[r²SCAN] SrMnSbF in P4/nmm, +0.75% biaxial strain in the (001) plane: net moment = 0.00 μB/atom
[LAK] CsCl-type LuAu, +3% biaxial strain in the (001) plane, other dimensions held (remark: doubtful): energy relative to the unstrained cell = 18.13 meV/atom
[PBE0@PBE] Li2PNbS6 in R3, -1% uniaxial strain along [1-100]: calculated smallest direct gap = 2.273 eV
[GGA-PBE] HfSnS2Se2 in P3m1, on the lattice of TiSnS2Se2: calculated band gap = 0.26 eV
[GGA-PBE] Ag2As2S3Te3 in Cm, +1% biaxial strain in the (001) plane: density of states within about 0.2 eV of the Fermi level = 0.345 states/eV per atom, energy relative to the unstrained cell = 0.273 meV/atom, mean in-plane stress, positive in tension = 0.247 GPa
[PBE+D3(BJ)] Sn2S2SeTe in P3m1: bulk modulus = 35 GPa
[PET-OMat-S+D3(BJ) (machine-learned potential)] ZrS2, isolated sheet: lowest optical phonon at the zone centre (negative if imaginary) = 139.2 cm⁻¹
[PBE+D3(BJ)] Ga3LuO6 in Cm: calculated smallest direct gap = 2.154 eV
[MACE-MPA-0 (machine-learned potential)] BaAl2TiO6 in P4/mmm (remark: without LO-TO splitting): top optical phonon = 895 cm-1
[PET-MAD-S 1.6 (machine-learned potential)] BAlSbAs in Cm: energy of formation = 0.07 eV/atom
[PET-MAD-S 1.6 (machine-learned potential)] Al3P2As in P3m1, +2.25% biaxial strain in the (10-10) plane, other dimensions held: lowest optical phonon at the zone centre (negative if imaginary) = 82.33 cm⁻¹
[PW91] TaVSe5 in I4mm: net moment = 0.13 μB/atom
[RPBE] Sr3MgNb2O9 in P-3m1, -0.5% uniaxial strain along [11-20] (remark: doubtful: it includes the strain energy of another functional's geometry): energy relative to the unstrained cell = 1.472 meV/atom
[GLLB-SC] BaPbN2C2S2Cl2 in Pm: calculated smallest direct gap = 4.936 eV
[GGA-PBE] MgZn2O3 in C2: hole mass (harmonic mean over directions) = 0.739 m_e
[WC] rock-salt PbTe in Fm-3m: volume = 33.3 Å³/atom; vs experimental value: volume = 33.73 Å³/atom (diffraction)
[vdW-DF2] TiW in R-3m: density of states within about 0.2 eV of the Fermi level = 1.510 states/eV per atom, mean Fermi velocity = 3.805 10⁵ m/s
[optB88-vdW] Sr2MnFeO6 in Fm-3m: largest spin moment on one atom = 2.833 μB
[DFT-LDA] NbV3O8 in Cmmm, +6.75% shear strain between [001] and [100]: density of states within about 0.4 eV of the Fermi level = 0.518 states/eV per atom, spin polarisation near the Fermi level = 70.47 %, largest spin moment on one atom = 1.020 μB
[r²SCAN] HfCrN2 in P4/mmm, on the lattice of TiCrN2: density of states within about 0.2 eV of the Fermi level = 0.252 states/eV per atom, mean Fermi velocity = 7.445 10⁵ m/s, spin polarisation near the Fermi level = -6.74 %, largest spin moment on one atom = 2.526 μB
[r²SCAN] Na2TaNbO6 in R3, at 4 GPa: volume = 11.6 Å³/atom
[rVV10] Cs2SnBr6 in Fm-3m: lowest optical phonon at the zone centre (negative if imaginary) = 34.60 cm⁻¹
[DFT-LDA] Cd2SeTe in P3m1: shear modulus (Hill average) = 14.31 GPa, Young's modulus (Hill average) = 39.26 GPa, elastic constant C11 = 71.13 GPa, elastic constant C12 = 44.19 GPa, elastic constant C13 = 36.60 GPa, elastic constant C33 = 82.06 GPa
[GGA-PBE] RuZrMo4N6 in P3m1: density of states within about 0.4 eV of the Fermi level = 0.552 states/eV per atom
[PBE0@PBE] Sn3MgO4 in Amm2, +0.8% biaxial strain in the (001) plane: calculated band gap = 2.23 eV
[GGA-PBE] LaNi8Zn3 in I4_1/amd: volume = 13.4 Å³/atom
[PET-OMat-S (machine-learned potential)] WMoO6 in P4/mmm (remark: without LO-TO splitting): top optical phonon = 940 cm-1
[GGA-PBEsol] AuTe2I in Pmma: lattice constant a = 12.39 Å, lattice constant b = 4.080 Å, lattice constant c = 4.730 Å, density = 8.043 g/cm³, mean distance to the nearest neighbour = 2.851 Å, shortest distance from I to its first shell of neighbours = 3.302 Å; vs experimental value: a = 12.579, b = 4.056, c = 4.741 Å (diffraction, on the paper's own axes)
[GGA-PBE] MgCdZnS3 in P3m1: energy of formation = -0.93 eV/atom
[rigid-ion Morse (force field)] ZrO2 in Pa-3, at 8 GPa: volume = 11.4 Å³/atom; vs experimental value: ZrO2 (P21/c) at ambient pressure: volume = 11.74 Å³/atom (diffraction)
[GGA-PBEsol] EuPtAlZn2 in Imm2: energy of formation = -0.60 eV/atom
[GGA-PBE] Zr6GaSn in P-6m2: volume = 21.5 Å³/atom